Simulation summary

| crystal | symmetry | system | measured | functional | remark | result |
|---|---|---|---|---|---|---|
| Mg5NiRh5P | P1 | far pair | - | AM05 | doubtful: it includes the strain energy of another functional's geometry | pair association energy (negative favors association) 0.091 eV |
| BiScS₃ | P2₁/m | P dopant on a S site (P_S) (next to 3 Bi), 1 in 24 | - | LDA | - | calculated HOMO-LUMO gap 0.177 eV |
| BiSnIn₂Cu₄ | Pmm2 | - | - | MACE-MPA-0 (machine-learned potential) | - | mean atomic volume 20 Å³/atom |
| IrYGe | Pnma | - | - | TM | doubtful: it includes the strain energy of another functional's geometry | formation energy per atom -1.0 eV/atom |
| Al₃Ga₄InN₈ | Pm | C dopant on a N site (C_N) (site 3 of 8), 1 in 16 | - | SevenNet-0 (machine-learned potential) | - | energy of substitution 3.2 eV |
| β-GaS | - | In dopant on a S site (In_S), 1 in 16 | - | HSE06+D3(BJ) | doubtful | total spin magnetic moment of the cell 0.500 Bohr magnetons; largest local magnetic moment (spin contribution) 0.045 Bohr magnetons |
| CoIrCaSi₂ | I-4m2 | (100) surface plane, 5.9 Å film | - | optB88-vdW | - | calculated band-gap energy 0.0 eV |
| PdCoY₄ | C2/c | - | - | SevenNet-l3i5 (machine-learned potential) | - | formation energy per atom -0.4 eV/atom |
| GaCd₂AgSe₄ | Cm | (010) surface plane, 4.2 Å film | bulk GaCd2AgSe4 (Pmn21): band gap 1.7 eV (293 K, optical absorption edge) | HSE03 | - | calculated minimum vertical band gap 2.506 eV |
| AgNiCa₂C | P4/mmm | N dopant on a C site (N_C), 1 in 6 | - | r2SCAN | - | a 5.136 angstrom; c 3.587 angstrom; doped-site bond distance d_avg, averaged over the 2 nearest neighbours 1.800 angstrom; relative change in mean atomic volume -0.890 % |
| Mg2ZrO4 | I41/amd | Na substituting for Mg, 1 in 8 | - | LDA | doubtful: it includes the strain energy of another functional's geometry | energy of substitution 4.7 eV |
| La₁₀N₂O₄Se₇S | Cm | - | - | SevenNet-0 (machine-learned potential) | - | formation energy per atom -2.5 eV/atom |